Calculated properties

| Formula | Symmetry | Case | measured | Theory | Calculated energy gap [eV] |
|---|---|---|---|---|---|
| pyrite-type SiO2 | #205 | at 8 GPa | SiO2 (quartz, P3121) at ambient pressure: band gap = 9.0 eV (approximate) | PBE+D3 | 4.23 |
| WMoO6 | Amm2 | +3% biaxial strain in the (001) plane | - | vdW-DF-C09 | 0.00 |
| marcasite-type FeP2 | Pnnm | +4.5% biaxial strain in the (001) plane | unstrained FeP2 (Pnnm): band gap = 0.37 eV | hybrid DFT (HSE06) | 1.76 |
| SnSi3CGe3 | #8 | - | - | hybrid DFT (HSE06) | 0.00 |
| cubic La2O3 | Ia-3 | +2.4% biaxial strain in the (111) plane, other dimensions held | La2O3 (C-form, Ia-3): optical gap = 5.6 eV (film, onset of strong absorption, UV absorption edge) | HSE06@PBE | 5.12 |
| WSeO6 | #123 | at 3 GPa | - | DFT (r2SCAN) | 0.00 |
| SrPbHfTiO6 | #25 | -1.2% uniaxial strain along [100] | - | DFT-LDA | 2.33 |
| KLaHfPbO6 | #216 | on the lattice of KLaHfTiO6 | - | DFT (r2SCAN) | 3.57 |
| AlHf2VO8 | #82 | +1.2% biaxial strain in the (001) plane | - | DFT (PBE) | 1.67 |
| H2MnFeO4 | #26 | at 6 GPa | - | DFT (PBEsol) | 0.00 |
| cubic BaTiO3 | - | - | band gap = 3.41 eV (thermal gap from high-temperature equilibrium conductivity (above 600 C), conductivity minimum vs PO2) | GW (G0W0 from PBE) | 3.02 |
| Ca6MgTl | #166 | -1.5% biaxial strain in the (0001) plane | - | rev-vdW-DF2 | 0.00 |
| Co4GaGe3 | #146 | +2% biaxial strain in the (11-20) plane, other dimensions held | - | DFT-LDA | 0.00 |
| SnBi2Te4 | - | sheet | - | HSE03 | 1.02 |
| YScGaN3 | P3m1 | - | - | GW (G0W0 from PBE) | 1.53 |
| AgCuAl4 | #65 | - | - | DFT (r2SCAN) | 0.00 |
| AlInGa2S6 | #146 | - | - | r2SCANh | 2.05 |
| LiBO2 | #122 | -1% uniaxial strain along [001] | unstrained LiBO2 (P21/c): optical gap = 7.56 eV (vacuum-UV transmission cutoff) | GW (G0W0 from PBE) | 9.96 |
| alpha-LiAlO2 | - | -0.75% biaxial strain in the (0001) plane | - | GW (G0W0 from PBE) | 9.53 |
| AgBS2 | #122 | - | - | HSE06@PBE | 3.10 |
| PtSe2 | - | sheet, -1% biaxial strain in its plane | - | GFN1-xTB (tight binding) | 0.97 |
| Ga2Al3P4As | #160 | - | - | revTPSS | 1.10 |
| TlGaTe2 | - | ultrathin sheet, -1.5% uniaxial strain in its plane, at right angles to a shortest lattice vector | - | HSE06@PBE | 1.07 |
| CdMn5Se6 | C2/m | on the lattice of CdMn5Te6 | - | DFT (PBE) | 0.00 |
| TaO2 | - | ultrathin sheet | - | DFT (r2SCAN) | 0.00 |
| BaFCl | #216 | - | - | HSE06@PBE | 7.97 |
| Ni3Sn2Sb2 | #12 | -1% biaxial strain in the (100) plane | - | DFT (PBE) | 0.00 |
| ordered WS1.25Se0.75 | #6 | +1% biaxial strain in the (001) plane, other dimensions held | - | HSE06@PBE | 1.18 |
| HfWO5 | #31 | - | - | HSE06@PBE | 2.43 |
| ordered Sn0.25Si0.75 | #156 | at 6 GPa | - | r2SCAN+rVV10 | 0.00 |
| gamma-GaSe | #160 | - | band gap = 2.01 eV (295 K, photoluminescence peak) | GW (G0W0 from PBE) | 1.75 |
| D022 TaAl3 | I4/mmm | -2% uniaxial strain along [110] | unstrained TaAl3 (I4/mmm): band gap = 0 eV (metallic, no gap) | DFT (r2SCAN) | 0.00 |